Simulation summary

According to DFT (LDA), cubic VFeSb (space group #216) (in the unit cell of NbFeSb) has a total magnetic moment per atom of 0.00 μ_B/atom.
At the WC level, a 2D sheet of Sb$_{2}$SeTe$_{2}$ (remark: doubtful) shows an electron affinity of 4.11 eV.
At the PBE+U level, orthorhombic FeHf$_{2}$O$_{5}$ (space group #63) shows a total magnetic moment per atom of 0.50 μ_B/atom.
At the optB88-vdW level, tetragonal TaTiIr$_{2}$ (space group #123) shows an enthalpy of formation of -0.78 eV per atom.
At the DFT-PBE level, hexagonal Ta$_{4}$MnS$_{8}$ (space group #194) ((0001) biaxial strain, ε = -1.2%) shows an average volume per atom of 18.2 Å³ per atom.
At the rev-vdW-DF2 level, rhombohedral SnGeBi$_{2}$Te$_{5}$ (space group #160) ((0001) biaxial strain, ε = -1%) shows a unit-cell edge length a of 4.308 angstrom, a c-axis lattice parameter of 54.92 angstrom, a mass density of 7.038 g/cm^3, a mean distance to the closest neighbouring atom of 3.020 angstrom, a minimum distance from Ge to its nearest neighbors of 2.865 angstrom and a maximum first-shell bond length around germanium of 3.240 angstrom.
At the DFT-r2SCAN level, orthorhombic ordered Ga$_{2}$S$_{1.5}$Te$_{1.5}$ (space group #71) shows a unit-cell edge length a of 3.832 angstrom, a unit-cell parameter b of 5.587 angstrom, a c-axis lattice parameter of 20.84 angstrom, a mass density of 5.643 g/cm^3, a mean distance to the closest neighbouring atom of 2.629 angstrom and a minimum distance from S to its nearest neighbors of 2.408 angstrom.
At the PBE+D3(BJ) level, Ge2CO2 (space group I-4m2) shows a bulk modulus of 65 GPa.
At the PET-OMat-S (machine-learned potential) level, Cd2STe (space group P3m1) (+2% biaxial strain in the (0001) plane) (remark: without LO-TO splitting) shows a highest optical phonon frequency at Γ of 237 cm^-1.
Experiment gives unstrained PdPb2 (I4/mcm) a volume of 22.95 Å³/atom (diffraction). At the DFT-r2SCAN level, tetragonal PdPb$_{2}$ (space group #140) ((001) biaxial strain, ε = -1%) shows an average volume per atom of 23.5 Å³ per atom.
According to MACE-MPA-0 (machine-learned potential), Ge2InSbTe5 (space group Cm) has an enthalpy of formation of -0.14 eV per atom.
According to PW91, Cu2InAlO4 (space group P2/m) has an enthalpy of formation of -1.55 eV per atom.
According to PW91, Sc2YN3 (space group P-3m1) has an enthalpy of formation of -2.09 eV per atom.
According to PET-MAD-S 1.6 (machine-learned potential), rhombohedral PbSiGe$_{2}$ (space group #160) has an average volume per atom of 26.4 Å³ per atom.
At the MACE-MPA-0+D3(BJ) (machine-learned potential) level, trigonal Cd$_{3}$Zn$_{3}$SSe$_{5}$ (space group #156) shows an elastic modulus C$_{44}$ of 12.29 GPa, a Poisson's ratio (Hill) of 0.362, a longitudinal wave velocity of the polycrystalline aggregate of 3.850 km s⁻¹, a transverse elastic wave velocity in the polycrystal of 1.789 km s⁻¹ and a Θ$_{D}$ (elastic) of 204.7 K.
According to DFT (LDA), trigonal MoSeTe (space group #156) (+4.5% [11$\bar{2}$0]/[0001] shear strain) has a ΔE vs. the undeformed cell of 2.474 meV/atom and a shear stress of 0.672 GPa.
According to DFT-PBEsol, monoclinic MgAl (space group #10) (under uniaxial strain of +1% in the [001] direction) has an average volume per atom of 19.4 Å³ per atom.
According to DFT-PBEsol, rhombohedral MgZnSi$_{2}$O$_{6}$ (space group #146) ((10$\bar{1}$0) biaxial strain, ε = +0.5%) has an average volume per atom of 9.0 Å³ per atom.
At the DFT-r2SCAN level, orthorhombic ordered Ni$_{2}$Ge$_{0.75}$Si$_{0.25}$ (space group #25) (under uniaxial strain of +0.75% in the [010] direction) shows an average volume per atom of 11.4 Å³ per atom.
Experimentally, ZnS (F-43m) has a shear modulus of 31.5 GPa (sphalerite, 298 K, isotropic average), a Young's modulus of 87.6 GPa, a C11 of 108 GPa (cubic, single crystal, 298 K), a C12 of 65 GPa (cubic, single crystal) and a C44 of 46 GPa (cubic). According to PBEsol+D3(BJ), cubic ZnS has a Voigt–Reuss–Hill shear modulus of 34.50 GPa, a Young's modulus (Voigt–Reuss–Hill average) of 91.10 GPa, an elastic modulus C$_{11}$ of 111.8 GPa, an elastic modulus C$_{12}$ of 70.76 GPa and an elastic modulus C$_{44}$ of 48.82 GPa.
At the DFT-PBE level, rhombohedral TiTaC$_{2}$ (space group #166) shows an average volume per atom of 10.7 Å³ per atom.
According to PBE+D3(BJ), tetragonal WS$_{3}$ (space group #130) has an enthalpy of formation of -0.40 eV per atom.
According to DFT-PBEsol, tetragonal YSiGeNbO$_{8}$ (space group #119) has an average volume per atom of 11.4 Å³ per atom.
At the DFT-r2SCAN level, monoclinic La$_{2}$SiGeO$_{7}$ (space group #8) shows a calculated minimum direct band gap of 4.929 eV.